{"formula": "zinc-blende BeSe", "sg": "F-43m", "xc": "DFT-PBEsol", "lattice constant a [Å]": 5.129, "density [g/cm³]": 4.331, "mean distance to the nearest neighbour [Å]": 2.221, "shortest distance from Se to its first shell of neighbours [Å]": 2.221, "longest distance from Se to its first shell of neighbours [Å]": 2.221, "lab value": "a = 5.139 Å (sphalerite, 298 K), density 4.315 g/cm³ (sphalerite)"}
{"formula": "Ho4Fe4Si7", "sg": "I4/mmm", "xc": "DFT-PBE", "lattice constant a [Å]": 13.55, "lattice constant c [Å]": 5.143}
{"formula": "HZO", "sg": "Pc", "case": "at 7.5 GPa", "xc": "DFT-PBEsol", "lattice constant a [Å]": 5.006, "lattice constant b [Å]": 5.193, "lattice constant c [Å]": 5.120, "density [g/cm³]": 8.416, "mean distance to the nearest neighbour [Å]": 2.053, "shortest distance from Hf to its first shell of neighbours [Å]": 2.030}
{"formula": "PtAgCuAl", "sg": "Pmmm", "xc": "DFT (r2SCAN)", "lattice constant a [Å]": 3.566, "lattice constant b [Å]": 3.887, "lattice constant c [Å]": 4.156, "density [g/cm³]": 11.34, "mean distance to the nearest neighbour [Å]": 2.637, "shortest distance from Cu to its first shell of neighbours [Å]": 2.637}
{"formula": "Eu2Ru5Si9", "sg": "I4/mmm", "xc": "PBE+U", "lattice constant a [Å]": 6.115, "lattice constant c [Å]": 13.10}
{"formula": "CrNbCSi", "sg": "R3m", "case": "+2% biaxial strain in the (0001) plane", "xc": "DFT-PBEsol", "lattice constant a [Å]": 3.029, "lattice constant c [Å]": 18.81, "density [g/cm³]": 6.166, "mean distance to the nearest neighbour [Å]": 2.175, "shortest distance from Nb to its first shell of neighbours [Å]": 2.174, "longest distance from Nb to its first shell of neighbours [Å]": 2.174}
{"formula": "lonsdaleite (C)", "sg": "P63/mmc", "case": "-2% biaxial strain in the (0001) plane", "xc": "DFT-PBEsol", "lattice constant a [Å]": 2.448, "lattice constant c [Å]": 4.162, "density [g/cm³]": 3.693, "mean distance to the nearest neighbour [Å]": 1.508, "shortest distance from C to its first shell of neighbours [Å]": 1.508, "longest distance from C to its first shell of neighbours [Å]": 1.555, "lab value": "unstrained C (P63/mmc): a = 2.518, c = 4.178 Å (polycrystal, XRD); unstrained C (phase not stated): density 3.51 g/cm³"}
{"formula": "PbHg2ZnTe4", "sg": "Pmm2", "case": "-0.5% biaxial strain in the (001) plane", "xc": "DFT-PBEsol", "lattice constant a [Å]": 4.504, "lattice constant b [Å]": 9.675, "lattice constant c [Å]": 6.433, "density [g/cm³]": 7.015, "mean distance to the nearest neighbour [Å]": 2.754, "shortest distance from Hg to its first shell of neighbours [Å]": 2.804}
{"formula": "TaMoSe4", "case": "sheet, -3% uniaxial strain in its plane, at right angles to a shortest lattice vector", "xc": "DFT-PBE", "lattice constant a [Å]": 3.432, "lattice constant b [Å]": 5.731, "mean distance to the nearest neighbour [Å]": 2.557, "height between the outermost atoms [Å]": 3.374, "shortest distance from Se to its first shell of neighbours [Å]": 2.545, "longest distance from Se to its first shell of neighbours [Å]": 2.586}
{"formula": "TiRuIrAl", "sg": "P4mm", "xc": "DFT-PBEsol", "lattice constant a [Å]": 3.042, "lattice constant c [Å]": 5.978, "density [g/cm³]": 11.05, "mean distance to the nearest neighbour [Å]": 2.601, "shortest distance from Ir to its first shell of neighbours [Å]": 2.628, "longest distance from Ir to its first shell of neighbours [Å]": 3.042}
{"formula": "Sn3PbO4", "sg": "Cm", "xc": "rev-vdW-DF2", "lattice constant a [Å]": 5.118, "lattice constant b [Å]": 4.714, "lattice constant c [Å]": 12.06, "density [g/cm³]": 7.163, "mean distance to the nearest neighbour [Å]": 2.169, "β of the conventional cell [°]": 91.36}
{"formula": "Pt2NiAg2Cu7", "sg": "Pmm2", "case": "+2% biaxial strain in the (001) plane", "xc": "DFT (LDA)", "lattice constant a [Å]": 3.720, "lattice constant b [Å]": 3.759, "lattice constant c [Å]": 10.73, "density [g/cm³]": 12.27, "mean distance to the nearest neighbour [Å]": 2.553, "shortest distance from Pt to its first shell of neighbours [Å]": 2.534}
{"formula": "GaAl2As3", "sg": "Cm", "case": "Cm order with 39% unlike pairs", "xc": "DFT (r2SCAN)", "lattice constant a [Å]": 13.31, "lattice constant b [Å]": 4.014, "lattice constant c [Å]": 11.34, "density [g/cm³]": 4.223, "mean distance to the nearest neighbour [Å]": 2.455, "β of the conventional cell [°]": 115.2}
{"formula": "NdGeSi", "sg": "Imma", "xc": "DFT-PBE", "lattice constant a [Å]": 4.136, "lattice constant b [Å]": 4.284, "lattice constant c [Å]": 14.75, "density [g/cm³]": 6.227, "mean distance to the nearest neighbour [Å]": 2.664, "shortest distance from Si to its first shell of neighbours [Å]": 2.364}
{"formula": "LiBeAs", "sg": "P4/nmm", "case": "+0.75% biaxial strain in the (110) plane", "xc": "DFT-PBE", "lattice constant a [Å]": 3.749, "lattice constant c [Å]": 6.245, "density [g/cm³]": 3.439, "mean distance to the nearest neighbour [Å]": 2.453, "shortest distance from Li to its first shell of neighbours [Å]": 2.686, "longest distance from Li to its first shell of neighbours [Å]": 2.863, "lab value": "unstrained LiBeAs (P4/nmm): a = 3.749, c = 6.219 Å (X-ray diffraction); unstrained LiBeAs (ZrSiS type, P4/nmm): density 3.41 g/cm³ (single crystal)"}
{"formula": "Mn3Co2Ni", "sg": "P4/mmm", "case": "+1.6% biaxial strain in the (001) plane", "xc": "DFT-PBE", "lattice constant a [Å]": 2.929, "lattice constant c [Å]": 8.488, "density [g/cm³]": 7.782, "mean distance to the nearest neighbour [Å]": 2.503, "shortest distance from Ni to its first shell of neighbours [Å]": 2.529, "longest distance from Ni to its first shell of neighbours [Å]": 2.529}